Crystal & Space group & System & Method & Remark & Result & experiment \\
\hline
tetragonal Ti5Zn2Al(100) slab & No. 139 & 5.9 Å slab & DFT-HSE06 & - & calculated band-gap energy 0.00 eV & - \\
monoclinic ordered Sn0.5Ge0.25Si0.25(010) slab & No. 11 & H-capped slab of thickness 8.6 Å & vdW-DF2 & - & calculated direct band gap 1.108 eV & - \\
EuFe2Si2 & I4/mmm & Ru substituting for Fe, 1 in 10 & DFT-HSE06 & doubtful: it includes the strain energy of another functional's geometry & substitution energy E_sub -2.00 eV & - \\
Ca2Cr2O5 & Cm & Co substituting for Cr (4-fold site), 1 in 8 & DFT-HSE06 & not the ground state & calculated widest gap in the density of states around E_F 2.419 eV; calculated HOMO-LUMO gap 2.419 eV; net spin magnetic moment per cell 23 μ_B; maximum local spin moment 2.549 μ_B & - \\
PtB & I4/mmm & (100) surface, 7.6 Å film & DFT-HSE06 & - & calculated band-gap energy 0.00 eV & - \\
orthorhombic Mg2MnGaN4 & No. 31 & neutral gallium-on-manganese antisite defect (GaMn), supercell size: 32 atoms & OFR2 & - & net spin magnetic moment per cell 4 μ_B; maximum local spin moment 1.560 μ_B & - \\
tetragonal Cu2ZnSnSe4 & No. 121 & zirconium substitutional on tin (ZrSn), 1/5 substitution & r²SCAN+D3(BJ) & - & substitution energy E_sub -2.33 eV & - \\
tetragonal AgCd2GaS4(100) slab & No. 121 & 14.4 Å slab & DFT-HSE06 & - & calculated direct band gap 2.197 eV & bulk AgCd2GaS4 (Pmn21): band gap 2.28 eV (single crystal, 297 K, optical absorption edge) \\
hexagonal La2RuIr3(10-10) slab & No. 194 & 4.7 Å slab & DFT-HSE06 & - & calculated band-gap energy 0.00 eV & - \\
NbPt12Al3 & P4/mmm & neutral Al vacancy (site 1 of 2), 32-atom cell & DFT-PBEsol & - & mean density of states in a window of roughly ±0.4 eV centred on E_F 0.558 states/eV per atom & - \\
Rb2K2CdP2 & R-3m & (11-20) surface, 8.7 Å film & DFT-HSE06 & - & γ_surf 0.27 J/m2 & - \\
orthorhombic Ag2TlAsS4(001) slab & No. 23 & 12.1 Å slab & DFT-HSE06 & - & E_vac − E_VBM 6.07 eV & - \\
monoclinic TaMo3Se7Cl & No. 8 & long dopant–dopant distance & r²SCAN+D3(BJ) & - & mean density of states in a window of roughly ±0.4 eV centred on E_F 0.318 states/eV per atom; pair interaction energy (negative = attractive) -1.067 eV & - \\
Pd5Sn & R32 & - & DFT-PBEsol & - & C33 290.3 GPa; C44 40.06 GPa; ν (Hill average) 0.375; longitudinal wave speed c_L in a polycrystal 4.669 km/s; speed of sound (shear waves, polycrystal) 2.090 km/s; Θ_D (elastic) 282.8 K & - \\
hexagonal Ni2InBi & No. 187 & germanium substitutional on bismuth (GeBi) (site 1 of 2), 1/9 substitution & DFT-PBEsol & - & substitution energy E_sub -0.50 eV & - \\
trirutile-type NiTa2O6 & - & gold substitutional on tantalum (AuTa), 1/8 substitution & DFT-HSE06 & - & calculated widest gap in the density of states around E_F 2.373 eV; calculated HOMO-LUMO gap 2.373 eV; net spin magnetic moment per cell 8 μ_B; maximum local spin moment 1.756 μ_B & - \\